Simulation summary

ordered Ca$_{0.5}$Sr$_{0.5}$TiO$_3$ [Fm$\bar{3}$m]
functional: DFT (PBEsol)
formation energy: -3.25 eV/atom

Cu$_6$SeS$_5$ [P3m1], applied [0001]–[1$\bar{1}$00] shear of +1.5%
functional: DFT (PBEsol)
average DOS within approximately ±0.4 eV of the Fermi level: 0.307 states/eV per atom
E(ε) − E(0): 0.124 meV atom⁻¹
σ$_{shear}$: 0.171 GPa

AuCdSn$_2$ [P$\bar{3}$m1]
functional: r²SCAN+D3(BJ)
average DOS within approximately ±0.4 eV of the Fermi level: 0.343 states/eV per atom

SiSe$_2$ [I$\bar{4}$2d]
functional: MACE-MPA-0 (machine-learned potential)
remark: without LO-TO splitting
top zone-centre optical mode: 378 1/cm
measured: SiSe2 (bulk chain structure of edge-sharing tetrahedra, Ibam): highest zone-centre phonon = 515 cm⁻¹ (Raman)

Y$_4$Bi$_3$Sb [Pm$\bar{3}$m], applied [110]–[001] shear of +4.5%
functional: DFT (PBE)
mean nearest-neighbour (NN) spacing: 3.148 Å
shortest Bi–neighbor distance in the first coordination shell: 3.148 Å
largest Bi–ligand distance in the first coordination shell: 3.148 Å

ordered Hg$_{0.5}$Zn$_{0.5}$S$_{0.75}$Se$_{0.25}$ [P3m1]
functional: DFT (PBEsol)
lowest q = 0 optical phonon frequency ν$_{opt}$ (minus sign if imaginary): 23.17 1/cm

PbCdO2 [P4mm]
functional: DFT-LDA
remark: doubtful
electron effective mass m*: 0.68 m0

NiAg$_2$ [Immm]
functional: DFT (PBE)
average Fermi velocity: 4.779 10⁵ m/s

Li$_2$NbBiO$_6$ [R3], uniaxial strain ∥ [0001]: +2%, transverse dimensions constant
functional: DFT-LDA
electron effective mass m*: 0.61 m0

ordered Sb$_2$Se$_{1.5}$Te$_{1.5}$ [C2/m]
functional: DFT (PBEsol)
shortest Se–neighbor distance in the first coordination shell: 2.762 Å
largest Se–ligand distance in the first coordination shell: 3.087 Å

39R-SiC, (11$\bar{2}$0) in-plane biaxial strain of -3%
functional: DFT (PBEsol)
volume: 9.8 Å³/atom
measured: unstrained SiC (P3m1): volume = 10.34 Å³/atom (diffraction)

Sn$_3$S$_5$Se [P3m1], uniaxial [0001] strain of +3%
functional: optB88-vdW
electron effective mass m*: 0.40 m0

ordered HgS$_{0.5}$Te$_{0.5}$ [P$\bar{4}$m2]
functional: PET-OMAD-S+D3(BJ) (machine-learned potential)
volume: 28.8 Å³/atom

Ni$_3$Cu$_3$Si$_2$ [Pmm2]
functional: DFT-LDA
average DOS within approximately ±0.2 eV of the Fermi level: 0.482 states/eV per atom

Li$_2$PbNAs [P4/mmm], (001) in-plane biaxial strain of -1%
functional: optB88-vdW
average DOS within approximately ±0.2 eV of the Fermi level: 0.629 states/eV per atom
E(ε) − E(0): 1.565 meV atom⁻¹
average in-plane stress (tensile positive): -1.454 GPa

Y2Sc3N5 [C2/m]
functional: DFT (PBEsol)
unit-cell edge length a: 10.88 Å
lattice parameter b: 3.271 Å
c-axis lattice parameter: 8.028 Å
density: 5.105 g/cm^3
mean nearest-neighbour (NN) spacing: 2.266 Å
lattice angle β of the conventional cell: 119.4 deg

NiAs-type CrSb, AFM stacking of FM (10$\bar{1}$0) layers
functional: DFT (PBEsol)
net spin moment: 0.00 μ_B/atom

IrCuAl4 [P4/mmm]
functional: PET-OMat-S (machine-learned potential)
remark: without LO-TO splitting
top zone-centre optical mode: 401 1/cm

Cs2Se3 [Cmc21]
functional: MACE-MPA-0+D3(BJ) (machine-learned potential)
remark: doubtful: it relaxed to a cell whose proportions differ from the given one's by over 8%
formation energy: -0.89 eV/atom

CeOSe [F-43m]
functional: AM05
hole effective mass (harmonic mean over directions): 1.162 m0

orthorhombic GeS [Pnma]
functional: r2SCAN meta-GGA
remark: doubtful
hole effective mass (harmonic mean over directions): 0.503 m0
measured: hole mass = 2.44 m_e (orthorhombic layered, along c, 77 K, ARPES)

BaGeO$_3$ [Amm2]
functional: DFT (PBE)
remark: without LO-TO splitting
top zone-centre optical mode: 680 1/cm

ordered CuCl$_{0.25}$I$_{0.75}$ [Cm], at 1 gigapascals
functional: HSE03
calculated direct gap E$_g$,dir: 2.102 eV

Ba3ZrSn2O9 [P4/mmm]
functional: DFT (PBEsol)
formation energy: -2.67 eV/atom

AlW2Mo3 [Pm]
functional: r2SCAN meta-GGA
shortest Mo–neighbor distance in the first coordination shell: 2.686 Å
largest Mo–ligand distance in the first coordination shell: 3.253 Å

Ruddlesden–Popper Sr$_4$Ti$_3$O$_{10}$, uniaxial strain ∥ [100]: +1.6%, transverse dimensions constant
functional: DFT (PBEsol)
E(ε) − E(0): 2.651 meV atom⁻¹
axial stress under uniaxial loading (tensile positive): 4.497 GPa

FeCo$_3$ [Pmmm], uniaxial [010] strain of -2%
functional: PET-OMat-S (machine-learned potential)
volume: 11.1 Å³/atom

Ti$_8$Al$_4$CN$_3$ [P$\bar{3}$m1], (10$\bar{1}$0) in-plane biaxial strain of -0.75%
functional: DFT (PBE)
volume: 13.3 Å³/atom

Fe2Ni [I4/mmm], started as I4/mmm
functional: DFT (PBE)
average DOS within approximately ±0.2 eV of the Fermi level: 0.795 states/eV per atom
average Fermi velocity: 3.585 10⁵ m/s
maximum spin magnetic moment on a single atom: 2.643 μB

ordered In$_{0.5}$Ga$_{0.5}$As$_{0.5}$Sb$_{0.5}$ [Pmm2], (001) in-plane biaxial strain of -1.5%
functional: PET-MAD-S 1.6 (machine-learned potential)
lowest q = 0 optical phonon frequency ν$_{opt}$ (minus sign if imaginary): 55.99 1/cm

ordered Ge$_{0.75}$Sn$_{0.25}$ [P3m1]
functional: PET-MAD-S 1.6 (machine-learned potential)
remark: without LO-TO splitting
top zone-centre optical mode: 270 1/cm

Mg$_2$ZnO$_3$ [P$\bar{3}$m1], (0001) in-plane biaxial strain of +2.4%
functional: r²SCAN+D4
E(ε) − E(0): 12.74 meV atom⁻¹
average in-plane stress (tensile positive): 8.761 GPa